Calculated properties

We ran PET-OMAD-S+D3(BJ) (machine-learned potential) on monoclinic LiCuO2 [C2/m, no. 12] (pressure: 10 GPa) (remark: without LO-TO splitting) and found that its highest optical phonon frequency at Γ is 665 cm^-1.
We ran MACE-MPA-0 (machine-learned potential) on cubic Laves phase ZrV2 ((001) biaxial strain, ε = -1.2%) and found that its strain energy is 1.589 meV atom⁻¹ and its average in-plane stress (tensile positive) is -1.351 GPa.
We ran HSE06@PBE on monoclinic Pb4Cd4S7Se [Cm, no. 8] and found that its calculated bandgap energy is 1.90 eV.
We ran GGA-PBEsol on Co3Pd [C2/m] (+1.5% biaxial strain in the (001) plane) and found that its calculated bandgap energy is 0.00 eV.
Experiment gives Mg0.5Zn0.5O (alloy, P63mc) a band gap of 4.5 eV (film). We ran GW (G0W0@PBEsol) on tetragonal ordered Mg0.5Zn0.5O [P4/mmm, no. 123] (uniaxial strain ∥ [110]: +3%) and found that its calculated bandgap energy is 3.32 eV.
We ran PET-OMat-S (machine-learned potential) on trigonal HfMo2N3 [P-3m1, no. 164] and found that its heat of formation is -0.74 eV atom⁻¹.
When rhombohedral HfSiCN [R3m, no. 160] is calculated with GGA-PBEsol, the heat of formation is -0.58 eV atom⁻¹.
We ran revPBE on a sheet of PtSe2 and found that its valence band maximum below the vacuum level is 5.65 eV.
We ran MACE-MPA-0 (machine-learned potential) on FeCo2Ni [Pmm2] (remark: without LO-TO splitting) and found that its highest optical phonon frequency at Γ is 243 cm^-1.
We ran GGA-PBE on BaSrHf2O6 [P4/mmm] and found that its conduction-band effective mass is 0.49 mₑ.
We ran DFT-LDA on Li2Ag3In3 [Cm] (remark: doubtful: the k-mesh, or the interpolation on it, may be too coarse) and found that its density of states within about 0.2 eV of the Fermi energy is 0.297 states/eV per atom.
We ran vdW-DF-C09 on orthorhombic WOS [Cmmm, no. 65] and found that its density of states within about 0.2 eV of the Fermi energy is 0.403 states/eV per atom.
Measurements on unstrained Na2SeO3 (monoclinic, P21/c) find a density of 3.4 g/cm³. When Na2SeO3 [P321] (+0.75% biaxial strain in the (0001) plane) is calculated with GGA-PBEsol, the lattice parameter along the a axis is 5.634 Å, the lattice constant c is 6.299 Å, the mass density is 3.317 g/cm³, the average distance from each atom to its closest neighbor is 1.953 Å, the min. Na–1NN distance is 2.382 Å and the maximum distance from Na to its first-shell neighbors is 2.499 Å.
When Ta2Nb3C2N3 [Amm2] (+1.2% biaxial strain in the (001) plane) is calculated with GGA-PBEsol, the density of states within about 0.2 eV of the Fermi energy is 0.496 states/eV per atom, the strain energy is 6.831 meV atom⁻¹ and the average in-plane stress (tensile positive) is 8.362 GPa.
When monoclinic Ge4SSe2Te [Pm, no. 6] (uniaxial strain ∥ [010]: -2.25%) is calculated with B3PW91, the calculated bandgap energy is 1.39 eV.
When tetragonal Sc2InN3 [I4/mmm, no. 139] (uniaxial strain ∥ [001]: -1.5%) is calculated with GGA-PBE, the volume is 12.0 Å^3/atom.
We ran PW91 on rhombohedral ordered AlP0.5As0.5 [R3m, no. 160] and found that its conduction-band effective mass is 0.33 mₑ.
Measurements on ThRh3 (Pm-3m) find a volume of 17.73 Å³/atom (diffraction). When L12 ThRh3 is calculated with GGA-PBEsol, the volume is 16.9 Å^3/atom.
When orthorhombic Sm2Fe3Zn3Si3 [Amm2, no. 38] is calculated with GGA-PBE, the lattice parameter along the a axis is 3.973 Å, the lattice parameter b is 12.71 Å and the lattice constant c is 7.336 Å.
In experiments on ZrSiSe (P4/nmm), the volume is 18.30 Å³/atom (diffraction). When ZrSiSe [P4/nmm] is calculated with PBE+D3(BJ), the volume is 18.0 Å^3/atom.
We ran LAK on rhombohedral Sc2Al3In3O12 [R3, no. 146] and found that its conduction-band effective mass is 0.38 mₑ.
We ran GLLB-SC on cubic double perovskite barium zinc tungstate (uniaxial strain ∥ [110]: +1.2%) (remark: doubtful) and found that its harmonic mean of the directional hole effective masses is 0.924 mₑ.
When orthorhombic CoNiGeSi [Pmm2, no. 25] is calculated with LAK, the volume is 12.2 Å^3/atom.
We ran MACE-MPA-0 (machine-learned potential) on tetragonal ordered Cd0.5Hg0.5S [P-4m2, no. 115] ((001) biaxial strain, ε = -2.25%) (remark: without LO-TO splitting) and found that its highest optical phonon frequency at Γ is 266 cm^-1.
When monoclinic ordered InSe0.75S0.25 [Cm, no. 8] ((100) biaxial strain, ε = -1.5%) is calculated with PBE+D3(BJ), the calculated minimum direct band gap is 0.661 eV.
When cubic VIrSi [F-43m, no. 216] is calculated with GGA-PBEsol, the Poisson's ratio (Hill) is 0.333, the polycrystalline longitudinal elastic wave velocity vl is 5.793 km s⁻¹, the vt (polycrystal) is 2.898 km s⁻¹ and the Debye temperature ΘD from the average sound velocity is 388.9 K.
We ran GGA-PBE on YMnSi [P4/nmm] and found that its density of states within about 0.2 eV of the Fermi energy is 0.743 states/eV per atom, its spin polarisation near the Fermi level is -43.64 % and its maximum atom-resolved spin moment is 2.064 Bohr magnetons.
We ran GGA-PBE on monoclinic Pb4SSe2Te [C2/m, no. 12] and found that its volume is 30.7 Å^3/atom.
Measurements on unstrained K2SiF6 (Fm-3m) find an optical gap of 9.6 eV (powder, 7.3 K, exciton peak in synchrotron VUV luminescence excitation spectrum). When K2SiF6 [Fm-3m] (-1% biaxial strain in the (111) plane) is calculated with HSE06@PBE, the calculated bandgap energy is 10.50 eV.
We ran GGA-PBE on tetragonal Sr2ZrTiO6 [P4/mmm, no. 123] and found that its heat of formation is -3.20 eV atom⁻¹.
When hexagonal TaSTe [P-6m2, no. 187] is calculated with PBE+D3(BJ), the volume is 21.4 Å^3/atom.
When YAl3O6 [R3] (+0.8% uniaxial strain along [0001]) is calculated with r²SCAN, the calculated bandgap energy is 5.95 eV.